At the PET-OMat-S (machine-learned potential) level, the (100) surface of CoCuGe2 (Pmn21) (3.5 Å film) shows a γ<sub>surf</sub> of 1.1 J/m².

At the GGA-PBEsol level, an In-for-Zn substitution in ordered Mg<sub>0.8</sub>Zn<sub>0.2</sub>O (Immm) (1 of 5 replaced) shows a computed largest gap near E<sub>F</sub> of 2.872 eV and a computed occupied-unoccupied gap of 0.000 eV.

According to PBE0@PBE, the (001) surface of TlCl (Fm-3m) (6.5 Å film) has an ionization energy of 6.7 eV.

According to revPBE, neutral Al on the vanadium site (site 1 of 3) in Al<sub>2</sub>C<sub>2</sub>TiV<sub>3</sub> (P3m1) (pure-element reservoirs, 32-atom supercell) (remark: doubtful: it includes the strain energy of another functional's geometry) has a defect formation energy of 1.7 eV.

At the GGA-PBE level, a (001)-oriented MoPt<sub>2</sub> surface (Immm) (t<sub>film</sub> = 16.7 Å) shows a nearest-neighbor distance averaged over all atoms of 2.728 angstrom, a distance between the top and bottom atomic planes of the slab of 15.14 angstrom and a smallest interatomic separation of 2.701 angstrom.

According to GGA-PBE, a (001)-oriented GaS<sub>8</sub>W<sub>4</sub> surface (F-43m) (t<sub>film</sub> = 4.9 Å) has an electron work function of 4.4 eV.

At the GGA-PBEsol level, V substituting for Ti in rock-salt TiN (Fm-3m) (1 in 16) shows an electronic density of states near the Fermi level (within about 0.4 eV) of 0.424 states/eV per atom.

At the r²SCAN level, a neutral Sb interstitial in ordered AlAs<sub>0.75</sub>Sb<sub>0.25</sub> (Pmm2) (32-atom simulation cell) shows a maximum displacement of a host atom from its unrelaxed position of 1.504 angstrom.

At the GGA-PBEsol level, a (010)-oriented AuCuSn<sub>8</sub> surface (C222) (t<sub>film</sub> = 11.6 Å) shows a nearest-neighbor distance averaged over all atoms of 2.734 angstrom, a distance between the top and bottom atomic planes of the slab of 8.578 angstrom and a smallest interatomic separation of 2.677 angstrom.

According to vdW-DF-cx, the (100) surface of InAl4Sb5 (Imm2) (4.5 Å film) (remark: doubtful: it includes the strain energy of another functional's geometry) has a γ<sub>surf</sub> of 0.6 J/m².

According to GGA-PBE, the (10-10) surface of LaY (P63/mmc) (6.4 Å film) has a γ<sub>surf</sub> of 0.8 J/m².

According to GGA-PBE, an ultrathin sheet of ordered Hf<sub>0.5</sub>Zr<sub>0.5</sub>SeTe (Pm) (2L) has an electronic density of states near the Fermi level (within about 0.2 eV) of 0.208 states/eV per atom.

According to PBE+D3(BJ), an ultrathin sheet of GeSSe (P2/m) (5L) has a nearest-neighbor distance averaged over all atoms of 2.473 angstrom.

At the r2SCAN+rVV10 level, an ultrathin sheet of HfS<sub>10</sub>Sn<sub>4</sub> (C2/m) (2L) (remark: doubtful: the k-mesh, or the interpolation on it, may be too coarse) shows a direction-averaged hole mass m<sub>h</sub> (harmonic mean) of 2.096 m_0.

At the r²SCAN level, CdNa<sub>2</sub>Pb (F-43m) shows an electronic density of states near the Fermi level (within about 0.4 eV) of 0.139 states/eV per atom.

As measured, AlN (F-43m) has a smallest direct gap of 5.93 eV (film, spectroscopic ellipsometry). According to RPBE, a (110)-oriented zincblende AlN surface (t<sub>film</sub> = 7.8 Å) has a computed minimum direct energy gap of 2.645 eV.